Calculations on Co5 K3 O10 in C222₁ with r²SCAN+U+rVV10 yield an E_form of -1.36 eV atom⁻¹.
Calculations on WMn4Sn4 in C2/m with r2SCAN meta-GGA yield a ρ_calc of 8.29 g/cc, a decomposition energy ΔEd (compound minus competing phases) of 159 meV per atom, a cohesive energy of 3.66 eV atom⁻¹ and a D(EF) of 0.48 per eV per atom.
With r2SCAN meta-GGA, we obtain for Al3 Ga1 O6 in P1̄ an E_form of -2.99 eV atom⁻¹.
With r2SCAN meta-GGA, we obtain for Ge1 Sc5 Se5 in C2/m an E_form of -1.79 eV atom⁻¹.
With HSE06 hybrid DFT, we obtain for Ac2 O9 Ti3 in I4/mcm a calculated lowest direct bandgap of 3.66 eV and a calculated band gap with SOC of 3.66 eV.
With BEEF-vdW, on RPBE's structures, we obtain for a (311) slab of C54 TiGe₂ (slab: large) a BEEF-vdW hydrogen adsorption energy E_ads of 0.05 eV, a BEEF-vdW nitrogen adsorption energy E_ads of -0.71 eV and a ΔE_H* − ΔE_N* from BEEF-vdW of 0.76 eV.
With r2SCAN meta-GGA, we obtain for Ba1 Be2 N2 in I4/mcm a ρ_calc of 4.53 g/cc, a decomposition energy ΔEd (compound minus competing phases) of -109 meV per atom and a cohesive energy of 4.99 eV atom⁻¹.
With r2SCAN meta-GGA, we obtain for K1 Li1 Ta4 Te3 in Cmcm a shear elastic modulus of 21 GPa and an E-modulus of 53 GPa.
Calculations on Ca4 Ni3 O10 in P2₁/c with r2SCAN meta-GGA yield a ρ_calc of 4.38 g/cc, a decomposition energy ΔEd (compound minus competing phases) of 28 meV per atom and a cohesive energy of 5.03 eV atom⁻¹.
Calculations on Al2 In2 Pd7 Pt1 in Pm with r2SCAN meta-GGA yield a ρ_calc of 10.89 g/cc, a decomposition energy ΔEd (compound minus competing phases) of 37 meV per atom, a cohesive energy of 4.54 eV atom⁻¹ and a D(EF) of 0.42 per eV per atom.
With r²SCAN+rVV10, we obtain for I2 Zr1 in P6₃/mmc a total magnetic moment per atom of 0.00 Bohr magnetons per atom.
Calculations on a (121) slab of orthorhombic perovskite NdCuO₃ with r2SCAN meta-GGA yield a surface formation energy of 1.27 J m-2.
With an estimate of Ce³⁺'s light (r²SCAN+U ΔSCF and a learned potential's force constants, scaled to measurement), we obtain for N-wollastonite (YSiO₂N) in C2/c an estimated photon energy of 5d → 4f emission from trivalent cerium of 3.08 eV.
With r2SCAN meta-GGA, we obtain for a (010) slab of N2 Ta1 Zr3 in Cmcm an electron work function of 3.63 eV.
Calculations on Ag1 Ir1 Te4 in P2/m with r²SCAN+rVV10 yield a volume of 26.4 Å³ per atom.
Calculations on a (101) slab of Ru2 Si2 Th1 in Fddd with r2SCAN meta-GGA yield a surface formation energy of 1.55 J m-2.
Calculations on B3 C3 K2 in P321 with r²SCAN+rVV10 yield a volume of 22.6 Å³ per atom.
Calculations on Fe1 Sn3 in Cmce with r2SCAN meta-GGA yield a total magnetic moment per atom of 0.56 Bohr magnetons per atom.
Calculations on Al2 N3 Th4 in P3̄m1 with DFT (PBEsol) yield a total magnetic moment per atom of 0.00 Bohr magnetons per atom.
Calculations on Al2 Mg3 O6 in R3̄m with r2SCAN meta-GGA yield a ρ_calc of 3.36 g/cc, a decomposition energy ΔEd (compound minus competing phases) of 109 meV per atom and a cohesive energy of 5.71 eV atom⁻¹.
Calculations on a neutral vacant Te site (Va_Te) in Hg1 Mg1 Te2 in R3m (at the Te-rich extreme) with r²SCAN+rVV10 yield an E_form of 1.82 eV.
With r²SCAN+rVV10, we obtain for the (001) surface of 1T-VSe2 in P-3m1 a surface formation energy of 0.20 J m-2.
With r2SCAN meta-GGA, we obtain for N2 Si1 Ti1 in Pmma a shear elastic modulus of 145 GPa and an E-modulus of 354 GPa.
Calculations on Ge1 Nd1 Ni1 in Pnma with r2SCAN meta-GGA yield an E_form of -0.72 eV atom⁻¹.
With r2SCAN meta-GGA, we obtain for Er5Pd2Cu2 in I4/mmm a ρ_calc of 10.16 g/cc, a decomposition energy ΔEd (compound minus competing phases) of 40 meV per atom and a D(EF) of 0.54 per eV per atom.
With RPBE, we obtain for a (112̄0) slab of NiAs-type PtSn an energy of hydrogen adsorption with the revised Perdew–Burke–Ernzerhof (RPBE) functional of -0.24 eV, a DFT-RPBE CO adsorption energy of -0.72 eV and a relative adsorption energy Ead(H) − Ead(CO) at the RPBE level of 0.48 eV.
With r2SCAN meta-GGA, we obtain for Ce2 O4 Sr1 in R3̄m a total magnetic moment per atom of 0.00 Bohr magnetons per atom.
Calculations on As on Se's site in SnGe3(SeO3)8 in P21/c with the study of a defect (r²SCAN+rVV10, against HSE06's band edges, with one trapped carrier's self-interaction removed) yield a dopant formation energy ΔEf at EF = E_VBM + Eg/2 of 1.00 eV.
With r2SCAN meta-GGA, we obtain for interstitial N in Hf3Cu2Ga in Fd-3m (remark: in a cell of 24 atoms) an E_bind (single N interstitial) of 4.72 eV and a change in cell volume induced by one extra nitrogen atom of -0.1 Å³.
With r2SCAN meta-GGA, we obtain for Co7 Pt24 Si1 in Pm3̄m a highest magnetic moment on any atom of 2.30 Bohr magnetons, a μ_0M_s of 0.54 T, a magnitude of the spin polarisation P at the Fermi energy of 4 % and a magnetic energy difference ΔE = E_other − EFM (lowest-energy other order) of 8 meV per magnetic atom.
With r2SCAN meta-GGA, we obtain for Hf2 Hg1 N3 Zr2 in P6₃/mmc a calculated Eg of 0.00 eV.
Calculations on Li1 Os4 Ta3 in R3̄m with r2SCAN meta-GGA yield a bulk modulus B of 269 GPa.